Calculated properties

Q: What does OFR2 give for W₅N₆ in P6₃/mcm?
A: The formation energy is -0.56 eV/atom.

Task: estimate the DFT (r2SCAN) result for Mn6N5 in C2/m.
Answer: formation energy -0.58 eV/atom

Task: estimate the BEEF-vdW result for GdPt in Pnma.
Answer: formation energy -1.22 eV/atom
Experiment gives GdPt (Pnma) a formation enthalpy of -218.6 kJ/mol (powder, direct synthesis calorimetry).

Task: estimate the DFT (r2SCAN) result for HfTaC₂ in Pmmn (spin polarisation off).
Answer: formation energy -0.71 eV/atom

Task: estimate the DFT (r2SCAN) result for HfNiBi in F4̄3m (spin polarisation off).
Answer: formation energy -0.23 eV/atom

Q: What does DFT (r2SCAN) give for Sr₃HoRhO₆ in R3̄c?
A: The formation energy is -2.84 eV/atom.

Q: What does r2SCAN+rVV10 give for ScVGe in I4/mmm (spin polarisation off)?
A: The formation energy is -0.66 eV/atom.

Task: estimate the DFT (r2SCAN) result for BaHgO2 in R-3m.
Answer: formation energy -1.78 eV/atom

Task: estimate the r2SCAN+rVV10 result for Ba₆Fe₈S₁₅ in I4/m.
Answer: formation energy -1.40 eV/atom

Q: What does r2SCAN+D4 give for Li₂TeI₆ in R3̄?
A: The formation energy is -0.71 eV/atom.

Q: What does DFT (r2SCAN) give for Th₄Ru₇Sb₆ in Im3̄m?
A: The formation energy is -0.67 eV/atom.

Task: estimate the DFT (r2SCAN) result for K2AgVS4 in Fddd.
Answer: formation energy -1.12 eV/atom

Task: estimate the DFT (r2SCAN) result for Mg₁₆B₁₄₄PN₁₅ in R3m.
Answer: formation energy -0.41 eV/atom

Q: What does DFT (r2SCAN) give for Mg₁₆Nb₃₁VO₉₆ in P1?
A: The formation energy is -2.98 eV/atom.

Q: What does DFT (r2SCAN) give for CrCu48Sn15 in Fmm2?
A: The formation energy is 0.04 eV/atom.

Q: What does r2SCAN+rVV10 give for Cd(OH)Cl in P6₃mc?
A: The formation energy is -1.33 eV/atom.
Measurements on Cd(OH)Cl (P63mc) find a formation enthalpy of -498 kJ/mol, or -1.29 eV/atom (powder, 298 K, observed value from the National Bureau of Standards thermochemical tables).

Q: What does DFT (r2SCAN) give for Ga7AlO12 in P-1?
A: The formation energy is -2.24 eV/atom.

Task: estimate the r2SCAN+rVV10 result for CaNi3Ga2 in P6/mmm.
Answer: formation energy -0.46 eV/atom

Task: estimate the DFT (r2SCAN) result for Zr₃P in P4₂/n (spin polarisation off).
Answer: formation energy -0.94 eV/atom

Q: What does r2SCAN+rVV10 give for Cd₄Se₃S in P4̄3m?
A: The formation energy is -0.74 eV/atom.

Q: What does DFT (r2SCAN) give for Sc₃TaO₇ in Amm2?
A: The formation energy is -3.52 eV/atom.

Task: estimate the DFT (r2SCAN) result for RuRh₂ in I4/mmm.
Answer: formation energy 0.00 eV/atom

Q: What does DFT-LDA give for AlPO₄ in P2₁?
A: The formation energy is -2.94 eV/atom.
Measurements on AlPO4 (phase not stated) find a formation enthalpy of -1733.8 kJ/mol (single crystal, 298 K).

Q: What does r2SCAN+rVV10 give for Ca₄Te₃S in P4̄3m?
A: The formation energy is -1.72 eV/atom.